C7H9N3O4 (P-1): calculated and measured properties

### Volume
| source | value | notes |
|---|---|---|
| r2SCAN+rVV10 | 8.76 Å³/atom | calculated |
| lab | 9.62 Å³/atom | 298 K, diffraction |